DFT results

SSeSn₂, free-standing 2D crystal, on the lattice of Ge2SSe
functional: PBE
mean electron effective mass: 1.40 electron masses

AlAs₅Ga₃In [Imm2]
functional: PBE
formation energy: -0.34 eV per atom

Al₂BN₆Sc₃ [C2/m]
functional: PBEsol
lowest optical phonon at the zone centre (negative if imaginary): -682.8 cm⁻¹

Al₃AsNP [P3m1]
functional: PBE
volume: 18.0 Å³ per atom

Cu2InAlO4 [P2/m], -0.75% uniaxial strain along [010]
functional: PBEsol
calculated smallest direct gap: 1.171 eV

MoSi2-type Al₂Fe
functional: PBE
lowest optical phonon at the zone centre (negative if imaginary): 267.1 cm⁻¹

MgO₈W₂Zn [P2], +2% biaxial strain in the (001) plane
functional: PBE
volume: 11.7 Å³ per atom

Nb₂O₆PbSr [P4/mmm], +2% uniaxial strain along [001]
functional: PBE
density of states within about 0.2 eV of the Fermi level: 0.325 states/eV per atom
energy relative to the unstrained cell: 3.392 meV/atom
uniaxial stress, positive in tension: 4.526 GPa

In₄SSe₃ [P3m1]
functional: r²SCAN+D3(BJ)
volume: 28.9 Å³ per atom

cubic lanthanum aluminate [Pm-3m], -2% uniaxial strain along [001]
functional: PBEsol
energy relative to the unstrained cell: 4.251 meV/atom
uniaxial stress, positive in tension: -6.403 GPa

Cd₄SSe₃ [Pm-3m], -1% biaxial strain in the (001) plane
functional: PBEsol
energy relative to the unstrained cell: 2.124 meV/atom
mean in-plane stress, positive in tension: -1.506 GPa

CNNb₂ [Pm], -1% biaxial strain in the (100) plane
functional: CHGNet 0.3.0 (machine-learned potential)
volume: 11.2 Å³ per atom

Cs2SnBr2I4 [Imm2]
functional: LDA
calculated band gap: 0.35 eV
measured: Cs2SnBr2I4 (alloy, Fm-3m): optical gap = 1.4 eV (film, UV-vis-NIR absorption edge)

AuPdSn₈ [C222], -0.75% biaxial strain in the (001) plane
functional: PBEsol
mean in-plane stress, positive in tension: -0.896 GPa

wurtzite magnesium telluride [P6₃mc]
functional: HSE06@PBE
calculated smallest direct gap: 3.292 eV
measured: band gap = 3.49 eV (β, wurtzite, direct)

Ta6O13 [C2/m], +2.4% biaxial strain in the (001) plane, other dimensions held
functional: PBE
mean distance to the nearest neighbour: 1.968 Å
shortest distance from Ta to its first shell of neighbours: 1.822 Å
longest distance from Ta to its first shell of neighbours: 2.181 Å